trigonal calcium magnesium selenide CaMg5Se6 in P31m, No. 157 was studied in MS1, where its volume equals 28.0 Å³ per atom.

Within EAM (force field), trigonal Pd-Au compound Pd2Au7 in P-31m, No. 162 is found to have a volume of 16.5 Å³ per atom.

Within DFT (r2SCAN), BaPtSi3 in I4mm is found to have a volume of 19.7 Å³ per atom.

CaAg2GeF8 in Cmmm was studied in hybrid DFT (HSE06), where its volume equals 16.3 Å³ per atom.

trigonal silver aluminum gallium sulfide Ag3AlGa2S6 in P31m, No. 157 was studied in optB86b-vdW, where its volume equals 18.7 Å³ per atom.

Within DFT (r2SCAN), L10 VIr in P4/mmm, No. 123 is found to have a volume of 13.7 Å³ per atom. Measurements on it find a volume of 14.00 Å³/atom (diffraction).

Within BEEF-vdW, Heusler ZrNi2Ga in Fm-3m is found to have a volume of 14.4 Å³ per atom. Experiment gives it a volume of 14.21 Å³/atom (diffraction).

LaSeO3F in P21/m was studied in DFT (r2SCAN), where its volume equals 19.5 Å³ per atom.

Within hybrid DFT (HSE06), triclinic Cs2AlGaC4O12 in P-1, No. 2 is found to have a volume of 13.5 Å³ per atom.

δ-Mn2GeO4 was studied in DFT-PBEsol (remark: not the ground state), where its volume equals 10.2 Å³ per atom.

Within DFT-PBEsol, trigonal rubidium hafnium fluoride Rb2HfF6 in P-3m1, No. 164 is found to have a volume of 17.2 Å³ per atom. In experiments on Rb2HfF6 (P-3m1), the volume is 17.43 Å³/atom (diffraction).

hexagonal Mg-Cu-Ga compound Mg2Cu3Ga in P6_3/mmc, No. 194 was studied in DFT (r2SCAN), where its volume equals 14.5 Å³ per atom.

tetragonal La5PSe4 in I4/mmm, No. 139 was studied in DFT (r2SCAN), where its volume equals 28.3 Å³ per atom.

MnCoPt2Ni2 in P2/m was studied in PET-OMat-S (machine-learned potential), where its volume equals 13.0 Å³ per atom.

Within DFT-PBEsol, NbCo8 in Immm is found to have a volume of 11.0 Å³ per atom.

tetragonal Zr-Ti-Pt-Pd compound Zr3TiPt4Pd8 in I4/mmm, No. 139 was studied in PET-OMAD-S (machine-learned potential), where its volume equals 15.4 Å³ per atom.

Within DFT (LDA), Ni2Sn3 in R-3c is found to have a volume of 18.6 Å³ per atom.

MgCd5Ga2 in Amm2 was studied in DFT (r2SCAN), where its volume equals 20.8 Å³ per atom.

TiCoNiZn in I-4m2 was studied in DFT (r2SCAN), where its volume equals 12.1 Å³ per atom.

Within r²SCAN+D3(BJ), tetragonal ruthenium silver oxide RuAg2O5 in I4mm, No. 107 is found to have a volume of 14.6 Å³ per atom.

tetragonal Y-Cu-Au compound Y3Cu2Au in P4/mmm, No. 123 was studied in PET-MAD-S 1.6 (machine-learned potential), where its volume equals 21.6 Å³ per atom.

Within DFT (r2SCAN), tetragonal yttrium tin nitride Y6Sn3N2 in I4/mmm, No. 139 is found to have a volume of 24.9 Å³ per atom.

triclinic hafnium tantalum tungsten carbide HfTaW2C4 in P-1, No. 2 was studied in PET-OMAD-S (machine-learned potential), where its volume equals 10.9 Å³ per atom.

hexagonal tantalum vanadium silicide TaVSi in P-62m, No. 189 was studied in DFT-PBEsol, where its volume equals 14.3 Å³ per atom.